First-principles data

According to r²SCAN, BaCu3As3 in Pm-3n has an average volume per atom of 21.2 Å³ per atom.
According to r²SCAN, CaRh2O4 in Fd-3m has an average volume per atom of 12.5 Å³ per atom. In experiments on CaRh2O4 (Pnma), the volume is 10.48 Å³/atom (diffraction).
According to r²SCAN+U+rVV10, CsTiGeI6 in C2 has an average volume per atom of 45.8 Å³ per atom.
According to r²SCAN, LiZnVO4 in Imma has an average volume per atom of 10.0 Å³ per atom.
At the r²SCAN level, Zr2PtZn in Amm2 shows an average volume per atom of 19.0 Å³ per atom.
At the r²SCAN level, Ba2Ga5Ge in Cmcm shows an average volume per atom of 25.0 Å³ per atom.
According to r²SCAN, La4Ga in P-421c has an average volume per atom of 33.6 Å³ per atom.
According to r²SCAN, Li3Er3SnS8 in R-3m has an average volume per atom of 21.0 Å³ per atom.
At the r²SCAN+rVV10 level, VPoS2 in C2/m shows an average volume per atom of 23.4 Å³ per atom.
According to r²SCAN+U+rVV10, K3Cu2Br2Cl5 in I4/mmm has an average volume per atom of 24.6 Å³ per atom.
At the r²SCAN+U level, AgCrF6 in P-1 shows an average volume per atom of 12.9 Å³ per atom.
At the r²SCAN level, V2NiCu in P4/mmm shows an average volume per atom of 12.1 Å³ per atom.